DFT results

Crystal; Space group; System; Method; Remark; Result; experiment
Fe6CoGe; R-3m; -; DFT (r2SCAN); -; formation energy -0.1 eV/atom; -
β-MgMoO4; C2/m; start: r²SCAN; GW (G0W0 from r2SCAN); -; calculated band gap 6.5 eV; optical gap 4.97 eV (the energy at which the edge's Urbach tails converge, from 100 to 500 K, by optical absorption, on a single crystal)
SnTe2; P-3m1; -; vdW-DF3-opt2; -; "density 6.65 g/cm³; energy above competing phases 68 meV/atom; states at Fermi level 0.55 per eV per atom"; -
Bi2Si2O7; C2/m; -; derived from HSE06, and from the study of self-trapping (r2SCAN, with the carrier's self-interaction removed), with any spin-orbit correction; -; calculated band gap, with any spin-orbit shift, less the depth of the self-trapped hole's level 2.01 eV; -
Ta2WRu; Fm-3m; -; DFT (r2SCAN); -; magnetic moment 0.0 μB/atom; -
La2W2O9; P-1; (100) face; DFT (r2SCAN); -; adsorption energy of whole H2 in r2SCAN -0.11 eV; -
Sc2Ta3Ge4; P2_1/c; -; r2SCAN+rVV10; -; volume 17 Å³/atom; -
Na2PbO2; P-1; (011) face; r2SCAN+rVV10; -; ionization potential 4.2 eV; -
Ti2Si; I4/mcm; dilute Na solute; DFT (r2SCAN); -; "heat of solution of Na 3.62 eV; heat of solution of Na at saturation 3.62 eV; change of volume by one atom of Na 9.4 Å³"; -
Al4GeO8; C2/m; -; DFT (r2SCAN); -; "density 3.99 g/cm³; energy above competing phases 16 meV/atom; cohesive energy 6.11 eV/atom"; Al4GeO8 (phase not stated): density 3.63 g/cm³
La2CuS4; P21/c; -; DD-RSH-CAM with spin-orbit coupling; -; calculated band gap 2.8 eV; -
Ge2Sb2Se5; P-3m1; -; the study of doping limits (r2SCAN+rVV10, against HSE06's band edges); -; "n-type doping limit below the conduction-band bottom 0.53 eV; p-type doping limit above the valence-band top 0.03 eV; lower doping limit 0.03 eV"; -
Cu2ZnSiSe2S2; C2; -; hybrid DFT (HSE06); -; magnetic moment 0.0 μB/atom; -
MgSn(BO3)2; R-3; -; hybrid DFT (HSE06); -; "calculated least direct gap 6.00 eV; density 4.51 g/cm³; energy above competing phases -6 meV/atom"; -
Gd2Pt2Cd; P4/mbm; -; r2SCAN, for its lowest face; -; "surface energy 1.06 J/m²; work function 3.31 eV"; -
YCuTe2; P3m1; -; r2SCAN+rVV10; -; "shear modulus 27 GPa; Young's modulus 69 GPa"; -
cubic BAs; F-43m; (311) surface; r2SCAN+rVV10; may be polar; surface energy 2.1 J/m2; -
ZrNiGe2; Pbam; (100) face, spin-unpolarized; DFT (r2SCAN); -; work function 4.5 eV; -
tellurobismuthite (Bi2Te3); -; (0001) face; DFT (r2SCAN); -; surface energy 0.0 J/m2; -
Sc2NiIr5B2; P4/mbm; (100) face, spin-unpolarized; DFT (r2SCAN); -; surface energy 2.5 J/m2; -
TiRh18Zn10B8; P4/mbm; -; DFT (r2SCAN); -; volume 12 Å³/atom; -
Zr8N7; P4/mmm; no spin; DFT (r2SCAN); -; calculated band gap 0.0 eV; -
SmBi2O4Br; P4/mmm; -; DFT (r2SCAN); -; volume 18 Å³/atom; volume 17.56 Å³/atom (diffraction)
bct In; -; spin-unpolarized; DFT (r2SCAN); -; "density 7.25 g/cm³; cohesive energy 2.40 eV/atom; states at Fermi level 0.409 per eV per atom"; "In (A6, I4/mmm): density 7.31 g/cm³ (298 K); In (I4/mmm): cohesive energy 58 kcal/mol (298 K)"
DyAsO4; I4_1/amd; Ge-on-As substitution; r2SCAN+rVV10, against HSE06's band edges; 4f levels left out; "defect's deepest level, from the nearer band edge 1.71 eV; dopant acceptor level above the valence-band top 1.71 eV"; -
Li2BaMg2Ge2; R-3m; (10-11) face; r2SCAN+rVV10; -; ionization potential 2.6 eV; -
Sc2NiAl4Ge2; I4/mmm; -; r2SCAN+rVV10; -; "shear modulus 67 GPa; Young's modulus 166 GPa"; -
Sr2LaBiO6; P21/c; -; HSE06 (on a learned potential's structures, which DFT didn't relax again where its forces were small, with any size correction from that potential's own relaxations, and in HSE06's lattice); -; migration barrier for interstitial Cu along the easiest path, by HSE06 0.797 eV; -
ZrN; P63/mmc; -; DFT (r2SCAN); -; "shear modulus 175 GPa; Young's modulus 427 GPa"; "ZrN (cubic rocksalt, Fm-3m): shear modulus 157 GPa; ZrN (fcc, Fm-3m): Young's modulus 510 GPa"
RbSb2Se4; P-1; -; hybrid DFT (HSE06); -; calculated band gap 1.6 eV; -
inverse spinel Zn2SnO4; Imma; (101) face; the study of adsorption in HSE06 (starting from r2SCAN's structures); -; adsorption energy of OH by HSE06 1.23 eV; -
ThCu2Ga3; P6/mmm; -; DFT (r2SCAN); -; formation energy -0.4 eV/atom; -